Computed values

Within DFT-PBEsol, L12 PdFe3 [Pm-3m] is found to have a density of 9.199 g/cm³, a mean distance to the nearest neighbour of 2.595 Å, a lattice constant a of 3.671 Å and a mean distance from the Fe site to its 12 nearest neighbours of 2.595 Å. Measurements on it find a = 3.818 Å (diffraction).
TiZn [R3̄m, no. 166] was studied in DFT-PBEsol, where its density equals 6.207 g/cm³, its mean distance to the nearest neighbour equals 2.732 Å, its lattice constant a equals 2.732 Å, its lattice constant c equals 14.06 Å and its shortest distance from Zn to another atom equals 2.732 Å.
Within DFT-PBE, K₂As₂SnS₆ [P3̄, no. 147] is found to have a density of 3.033 g/cm³, a mean distance to the nearest neighbour of 2.490 Å, a lattice constant a of 6.783 Å, a lattice constant c of 7.406 Å and a mean distance from the K site to its 7 nearest neighbours of 3.359 Å. Measurements on it find a = 6.717, c = 7.204 Å (single crystal, single-crystal X-ray diffraction). Measurements on K2As2SnS6 (phase not stated) find a density of 3.18 g/cm³ (calculated from X-ray cell).
Cs₂Cd₂Cl₃Br₃ [Pmm2, no. 25] was studied in DFT (r2SCAN), where its density equals 4.400 g/cm³, its mean distance to the nearest neighbour equals 2.885 Å, its lattice constant a equals 5.408 Å, its lattice constant b equals 7.637 Å, its lattice constant c equals 7.646 Å and its mean distance from the Cd site to its 6 nearest neighbours equals 2.703 Å.